compound	space group	case	theory	remark	result	lab value
B₄P₂AsSb	Pmm2	-	PBEsol	-	effective mass of electrons 0.30 m_0	-
ZrTiGeSi₃	C2	(100)-oriented surface, t_film = 4.3 Å	PBE	doubtful: it includes the strain energy of another functional's geometry	surface energy γ 1.40 J/m2	-
cubic cesium tin(IV) bromide	-	-	PBEsol	-	lattice constant a 10.81 Å; theoretical density 4.546 g/cm3; average nearest-neighbor distance 2.889 Å; shortest nearest-neighbor distance 2.623 Å	a = 10.79 Å (J1_1 (K2PtCl6 type), diffraction)
HfSnW₂O₁₀	Cm	-	PBE	-	formation energy from the elements -2.19 eV/atom	-
antimony tritelluride	Pnma	2D slab, 2L	HSE06@PBE	-	VBM depth below vacuum 4.73 eV	-
rock-salt zirconium monocarbide	-	(110)-oriented surface, t_film = 10.0 Å	optB86b-vdW	-	density of states N(E) averaged over approximately EF ± 0.2 eV 0.334 states/eV per atom	-
parkerite-type Rh₃Bi₂S₂	-	Sn_{Bi} (site 1 of 2), Sn doping level: 12.5%	vdW-DF	-	density of states N(E) averaged over approximately EF ± 0.4 eV 0.568 states/eV per atom	-
NbRu₂Al	Fm3̄m	-	r²SCAN	-	density of states N(E) averaged over approximately EF ± 0.4 eV 0.072 states/eV per atom	-
TiSnS₄	C2/m	2D slab, 2L	PBE+D3(BJ)	-	average nearest-neighbor distance 2.464 Å; vertical distance between the top and bottom atoms 8.624 Å; mean layer spacing 5.688 Å	-
Hf₂Zr₂C₃N	R3̄m	V_{Zr}⁰, 32 atoms per supercell, pure elements as reference	MS2	doubtful: it includes the strain energy of another functional's geometry	defect formation enthalpy ΔHf 9.01 eV	-
rutile titania	-	(001)-oriented surface, t_film = 7.4 Å	HSEsol	-	VBM depth below vacuum 6.72 eV	ionisation energy = 7.57 eV (single crystal, (001) face, UPS work function plus XPS valence-band edge)
L10 NiFe	P4/mmm	(110)-oriented surface, t_film = 10.5 Å	PBE	-	magnetic moment 1.68 μB/atom	-